First-principles data

TiWO4 in P2/m
functional: r²SCAN+U
calculated smallest direct gap: 0.85 eV

Bi3ScIr4O14 in R-3m
functional: DFT-r2SCAN
volume per atom: 12.1 Å^3/atom

Fe3N in P4mm
functional: DFT-r2SCAN
total magnetic moment per atom: 0.00 μB per atom
measured: Fe3N (P6322): saturation moment per atom = 1.5 μB (spontaneous magnetisation)

CuCoO3 in P-1
functional: r²SCAN+U+rVV10
mass per unit volume: 6.10 g/cm³
signed distance to the hull of all other phases (positive above): 111 meV atom⁻¹

Bi2SbTe5 in C2/m
functional: r²SCAN+rVV10
total magnetic moment per atom: 0.00 μB per atom

Na2Ni3Mn2Sn2O10 in P-1
functional: PBE0
volume per atom: 11.1 Å^3/atom

FeO3 in Pm-3m
functional: DFT-r2SCAN
elastic shear modulus: 54 GPa
Young modulus: 144 GPa

Cu2GaGe in Fm-3m
functional: DFT-r2SCAN
mass per unit volume: 7.84 g/cm³
signed distance to the hull of all other phases (positive above): 314 meV atom⁻¹
energy of cohesion: 3.40 eV/atom
electronic DOS g(EF): 0.42 per eV per atom